Computed values

Within r2SCAN, Ag2Au3Pd4Sn3 in No. 164 (+2.4% biaxial strain in the (11-20) plane) is found to have a DOS near EF (about ±0.4 eV) of 0.381 states/eV per atom, an E(ε) − E(0) of 6.619 meV atom⁻¹ and a mean in-plane stress σ∥ (positive = tensile) of 2.397 GPa.

Pb6OS5 in C2/m was studied in revPBE, where its computed minimum direct energy gap equals 0.401 eV.

NaNbO3 in No. 62 was studied in LDA, where its cell volume per atom equals 11.3 Å³/atom. When NaNbO3 (Pbcm) is measured, the volume is 11.88 Å³/atom (diffraction).

Ir2Sr in No. 227 (-3.6% uniaxial strain along [111], other dimensions held) was studied in PBE, where its computed Eg equals 0.00 eV. In the lab, unstrained Ir2Sr (Laves, Fd-3m) shows a band gap of 0 eV (a metal, no gap).

Within PBEsol, MgZn2O3 in R3 (+0.8% biaxial strain in the (0001) plane) is found to have a length of lattice vector a of 5.678 Å, a lattice parameter c of 15.40 Å, a density ρ of 4.707 g/cm^3, a mean nearest-neighbour distance of 1.977 Å, a minimum first-shell distance around Mg of 1.971 Å and a longest Mg–X distance (X = first-shell neighbor) of 1.990 Å.

Within PBEsol, K2O6TaV in No. 38 (-2.25% biaxial strain in the (001) plane) is found to have a length of lattice vector a of 7.422 Å, a lattice parameter b of 5.527 Å, a lattice parameter c of 5.824 Å, a density ρ of 5.645 g/cm^3, a mean nearest-neighbour distance of 1.976 Å and a minimum first-shell distance around K of 2.667 Å.

Cl2SSr2 in No. 72 was studied in MACE-MPA-0 (machine-learned potential), where its lowest ω_opt(Γ) (< 0 if imaginary) equals -44.63 cm^-1.

Ge2S5Sb2 in No. 8 (-0.8% uniaxial strain along [001]) was studied in PBEsol, where its cell volume per atom equals 22.3 Å³/atom.

Within vdW-DF-cx, HfMo3Te8 in No. 6 is found to have a DOS near EF (about ±0.4 eV) of 0.520 states/eV per atom.

Within PBEsol, MgFeO3 in R-3 (+2% uniaxial strain along [0001]) is found to have a cell volume per atom of 9.5 Å³/atom.

Within PBE, an ultrathin sheet of In2S4Zn (+2.4% biaxial strain in its plane) (remark: doubtful) is found to have a work function Φ of 4.55 eV.

Cu6GeZn in No. 187 was studied in PBE, where its computed Eg equals 0.00 eV.

GeN8Si2SnZn4 in No. 1 (-2% uniaxial strain along [100]) was studied in PBE, where its cell volume per atom equals 11.5 Å³/atom.

Within PW91, Ta2NbC3 in P-6 (on the lattice of Ta2NbN3) is found to have a DOS near EF (about ±0.2 eV) of 0.710 states/eV per atom.

Ge2CN4 in Aea2 (on the lattice of Si2CN4) was studied in PBE0@PBE, where its computed minimum direct energy gap equals 5.811 eV.

Within r2SCAN, IrNiRu2 in No. 25 is found to have a DOS near EF (about ±0.2 eV) of 1.151 states/eV per atom and an average electron speed at the Fermi level of 3.213 10⁵ m/s.